- ordered Ba₀.₅Ca₀.₅HfO₃ in No. 26: DFT (r2SCAN) heat of formation -3.61 eV atom⁻¹
- OsMn₂K₃H₉ in No. 194: r2SCAN+rVV10 heat of formation -0.23 eV atom⁻¹
- iron oxychloride (FeOCl) in No. 84: r2SCAN+rVV10 mass per unit volume 3.86 g/cm^3, E_coh per atom 4.47 eV atom⁻¹ [expt.: FeOCl (Pmmn): density 3.606 g/cm³ (single crystal, X-ray density)]
- praseodymium nitride (PrN) in No. 186: DFT (PBE) mass per unit volume 6.14 g/cm^3, E_hull (compound itself excluded from the hull) 38 meV/atom [expt.: PrN (cubic, Fm-3m): density 7.46 g/cm³ (298 K)]
- ReTl₂Cl₆ in No. 225: a test of r2SCAN+rVV10's magnetic order (no splitting calculated) average altermagnetic splitting ⟨ΔE⟩ from HSE06 0.000 eV
- manganese germanium nitride (MnGeN₂) in No. 115: r2SCAN+rVV10 mass per unit volume 5.64 g/cm^3, E_hull (compound itself excluded from the hull) 14 meV/atom, E_coh per atom 4.72 eV atom⁻¹ [expt.: MnGeN2 (MgGeN2 type, orthorhombic, Pna21): density 5.15 g/cm³ (hydrostatic displacement in CCl4)]
- dipotassium ditelluride (KTe) in No. 194: hybrid DFT (HSE06) net spin moment 0.00 μB per atom
- MnSrGe₂O₆ in No. 15, pH: 7, window: pH: a Pourbaix diagram (r2SCAN+U, with tabulated energies of ions and oxides) ΔG_pbx (pH 7, 0.6 V) 0.10 eV atom⁻¹, fraction of non-O, non-H atoms dissolved or released as gas at pH 7 and 0.6 V 100 %, volume of O-bearing solid corrosion products normalized to the volume of material consumed (pH 7, 0.6 V) 0.0